Calculated properties

Calculations on Ca2HfZrO6 in P4/mmm with LDA yield a V/N of 13.2 Å³ per atom.
Calculations on Ge2STe in Cm (+2% equibiaxial strain in (001)) with GGA-PBEsol yield a V/N of 23.2 Å³ per atom.
With PBE+D3(BJ), we obtain for In2PAs in R3m (-2.4% biaxial strain in the (0001) plane) a V/N of 26.4 Å³ per atom.
In the lab, CdS (F-43m) shows a volume of 24.81 Å³/atom (diffraction). With GGA-PBE, we obtain for CdS in P63/mmc a V/N of 21.2 Å³ per atom.
With SevenNet-0 (machine-learned potential), we obtain for RuCoNiSi6 in P3m1 a V/N of 13.8 Å³ per atom.
Calculations on HfTaSi2 in Pmmm with PET-MAD-S 1.6 (machine-learned potential) yield a V/N of 16.5 Å³ per atom.
With GGA-PBEsol, we obtain for Al2PAs in P3m1 (+0.75% equibiaxial strain in (0001)) a V/N of 21.9 Å³ per atom.
With rev-vdW-DF2, we obtain for Co2OF2 in C2/m a V/N of 14.2 Å³ per atom.
Calculations on Ru3RhCo2Al6 in Cm with GGA-PBEsol yield a V/N of 12.6 Å³ per atom.
Calculations on Sc3InN4 in I4/mmm with GGA-PBEsol yield a V/N of 11.6 Å³ per atom.
When GaAs (F-43m) is measured, the volume is 22.59 Å³/atom (diffraction). With PET-OMAD-S (machine-learned potential), we obtain for ZB GaAs a V/N of 22.7 Å³ per atom.
With PET-OMAD-S (machine-learned potential), we obtain for CsBaClI2 in Pmmm a V/N of 48.6 Å³ per atom.
With GGA-PBEsol, we obtain for CaAgO2 in Cmme (+1.2% [001] uniaxial strain) a V/N of 13.2 Å³ per atom.
As measured, unstrained TiSe2 (P-3m1) has a volume of 21.80 Å³/atom (diffraction). With PBE+D3(BJ), we obtain for 1T-TiSe2 in P-3m1 (-0.8% equibiaxial strain in (0001)) a V/N of 20.3 Å³ per atom.
With GFN1-xTB (tight binding), we obtain for TiMo2SnS8 in C2/m (remark: doubtful: it relaxed to a cell whose proportions differ from the given one's by over 8%) a V/N of 19.4 Å³ per atom.
Experiment gives unstrained Ni20B6Sn3 (Fm-3m) a volume of 10.26 Å³/atom (diffraction). With PET-OMat-S (machine-learned potential), we obtain for Ni20B6Sn3 in Fm-3m (+3% uniaxial strain along [111]) a V/N of 10.6 Å³ per atom.